Computed values

Calculations on Ca2Ir2GaSi (space group P4mm, #99) with revTPSS yield a formation energy per atom of -0.7 eV per atom.
Calculations on CaMgTe2 (space group R-3m) (-3.6% biaxial strain in the (0001) plane) with PBEsol yield an elastic strain energy of 20.58 meV atom⁻¹ and an average in-plane stress (σxx + σyy)/2 (tensile > 0) of -3.381 GPa.
Calculations on Rb4I3BrF4 (space group Amm2) with r2SCAN yield an effective mass of electrons of 0.97 m₀.
Calculations on In2NP (space group Pmc21, #26) with PBEsol+D3(BJ) yield a formation energy per atom of 0.0 eV per atom.
Calculations on ScAgAlSn (space group Pmmm, #47) (with the lattice vectors of ScAgGaSn) with LAK yield a D(E) averaged from about 0.2 eV below to about 0.2 eV above EF of 0.321 states/eV per atom and an average band velocity magnitude at EF of 7.800 10⁵ m/s.
With MS-B86bl, we obtain for Ti2HfBi (space group P4/mmm, #123) a formation energy per atom of -0.1 eV per atom.
Calculations on InGaSbAs (space group Cc, #9) with r2SCAN+SOC yield a volume of 28 Å³ per atom.
Calculations on NaHgSbS4 (space group I-4, #82) with MACE-MPA-0 (machine-learned potential) yield a min. optical phonon freq. at Γ (imag. as negative) of 31.61 cm^-1.
Calculations on Sr6AsN (space group C2/m, #12) (-3% strain applied along the [100] axis) with r2SCAN yield a unit cell dimension a of 7.148 Å, a unit-cell edge length b of 13.11 Å, a c-axis lattice parameter of 7.120 Å, a mass density of 3.200 g cm⁻³, an avg. NN distance rNN of 2.711 Å and a shortest N nearest-neighbour distance of 2.634 Å.
With SG4, we obtain for Mg5PdIn (space group P4/mmm) a min. optical phonon freq. at Γ (imag. as negative) of 97.27 cm^-1.
With PBEsol, we obtain for Sn4Si3C (space group P3m1, #156) (ε_biax = +2.25% in the (0001) plane, all other strains zero) (remark: without LO-TO splitting) a highest phonon wavenumber at q = 0 (without LO–TO splitting) of 520 cm^-1.
With PBEsol, we obtain for Hf2N2Se (space group Immm) a min. optical phonon freq. at Γ (imag. as negative) of 46.41 cm^-1, a direction-averaged optical dielectric constant of 8.307 and a mean long-wavelength refractive index of 2.882.
In the lab, unstrained TiO2 (anatase, I41/amd) shows a smallest direct gap of 3.98 eV (experiment quoted from earlier work). With DD-r2SCANH, we obtain for TiO2-II (under biaxial strain of -0.5% in the (001) plane) a calculated minimum direct band gap of 4.392 eV.
Calculations on AlSiCN (space group P3m1, #156) (under biaxial strain of -1.2% in the (0001) plane) with PBEsol yield a volume of 10 Å³ per atom.
When TlAgSe (phase not stated) is measured, the formation enthalpy is -75.8 kJ/mol (298 K, EMF). With PBEsol, we obtain for TlAgSe (space group P4/nmm) a formation energy per atom of -0.2 eV per atom.
With PET-OMAD-S (machine-learned potential), we obtain for Sr2ZnPbS4 (space group P2/m, #10) a K0 of 46 GPa.
Calculations on rock-salt MgTe with r2SCAN (remark: doubtful) yield a direction-averaged optical dielectric constant of 7.504 and a mean long-wavelength refractive index of 2.739.
Calculations on TiAsH (space group F-43m, #216) with rVV10 yield a D(E) averaged from about 0.2 eV below to about 0.2 eV above EF of 0.795 states/eV per atom and an average band velocity magnitude at EF of 2.060 10⁵ m/s.
With PBEsol, we obtain for Pd6Ge2S (space group P-62m, #189) (remark: without LO-TO splitting) a highest phonon wavenumber at q = 0 (without LO–TO splitting) of 236 cm^-1.
With MACE-MPA-0 (machine-learned potential), we obtain for MgAl2TiO6 (space group R3) (-2.4% uniaxial strain along [0001]) an elastic strain energy of 4.761 meV atom⁻¹ and a uniaxial stress (tension positive) of -6.564 GPa.
In experiments on LaLuO3 (Pnma), the optical gap is 5.6 eV (at an unstated temperature, on a single crystal). Calculations on LaLuO3 (space group Pnma, #62) with HSE06 yield a calculated VBM–CBM gap of 6.4 eV.
Calculations on Hf3Rh6Zn2Ga (space group Immm) with HSE06 yield a formation energy per atom of -1.1 eV per atom.
Calculations on Pd7Sb (space group Fm-3m) with PBEsol yield a D(E) averaged from about 0.2 eV below to about 0.2 eV above EF of 1.194 states/eV per atom, an isotropic shear modulus μ (Hill approximation) of 44.54 GPa, an isotropic Young's modulus in the Voigt–Reuss–Hill (VRH) scheme of 124.0 GPa, an elastic constant C11 of 222.1 GPa, an elastic constant C12 of 176.7 GPa and an elastic constant C44 of 69.81 GPa.
Calculations on Mg2In2Se3Te2 (space group P-3m1) with PET-OMAD-S+D3(BJ) (machine-learned potential) yield a formation energy per atom of -0.7 eV per atom.
With HSE06, we obtain for Rb4AuHCl2 (space group P2/m, #10) (with the lattice vectors of Cs4AuHCl2) a calculated minimum direct band gap of 3.132 eV.
With r2SCAN, we obtain for Cd4Se3Te (space group R-3m, #166) a min. optical phonon freq. at Γ (imag. as negative) of 26.28 cm^-1.
Experimentally, VB2 (P6/mmm) has a volume of 7.93 Å³/atom (295 K, diffraction). With OFR2, we obtain for AlB2-type VB2 (space group P6/mmm) a volume of 8 Å³ per atom.
Calculations on Ag2P2O7 (space group C2/m, #12) with r2SCAN+rVV10 yield a formation energy per atom of -1.6 eV per atom.
Calculations on Ta5V (space group P4/mmm) (-3% uniaxial strain along [110]) with PBEsol yield a volume of 17 Å³ per atom.
With PBEsol, we obtain for Cu2Zn3O5 (space group R3m, #160) (with the lattice vectors of Cd2Zn3O5) (remark: without LO-TO splitting) a highest phonon wavenumber at q = 0 (without LO–TO splitting) of 391 cm^-1.
Calculations on CsVCl6 (space group R-3, #148) with PET-OMAD-S (machine-learned potential) (remark: without LO-TO splitting) yield a highest phonon wavenumber at q = 0 (without LO–TO splitting) of 342 cm^-1.
With r2SCAN, we obtain for VTiCN (space group R3m) a unit cell dimension a of 2.963 Å, a c-axis lattice parameter of 14.60 Å, a mass density of 5.601 g cm⁻³ and an avg. NN distance rNN of 2.083 Å.